DFT results

- La<sub>2</sub>O<sub>7</sub>W [No. 15]: r2SCAN+rVV10 atomic volume 14.1 Å³ per atom
- LiNaS [No. 62]: r2SCAN+rVV10 atomic volume 16.8 Å³ per atom
- In<sub>3</sub>Ni<sub>2</sub>Sc<sub>4</sub>Si [No. 25]: r2SCAN atomic volume 18.9 Å³ per atom
- La<sub>2</sub>SbSe [No. 166]: r2SCAN atomic volume 31.9 Å³ per atom
- SrPrMn2As2N [I4mm]: r2SCAN atomic volume 20.9 Å³ per atom
- Cu<sub>2</sub>GaInS<sub>4</sub> [No. 121]: r2SCAN atomic volume 19.8 Å³ per atom
- LaNb<sub>2</sub>Sn<sub>2</sub> [No. 63], no spin: r2SCAN atomic volume 25.3 Å³ per atom
- CdHgO<sub>2</sub> [No. 51]: r2SCAN+rVV10 atomic volume 13.7 Å³ per atom; vs lab value: CdHgO2 (C2/m): volume = 15.04 Å³/atom (diffraction)
- Pd<sub>7</sub>Se<sub>4</sub> [No. 18]: r2SCAN atomic volume 17.6 Å³ per atom
- AlGe<sub>3</sub>N<sub>5</sub> [No. 12]: r2SCAN atomic volume 11.9 Å³ per atom
- BaO<sub>4</sub>Zn<sub>3</sub> [No. 31]: r2SCAN atomic volume 14.2 Å³ per atom
- Au2WSiTe5 [P-1]: r2SCAN+rVV10 atomic volume 28.2 Å³ per atom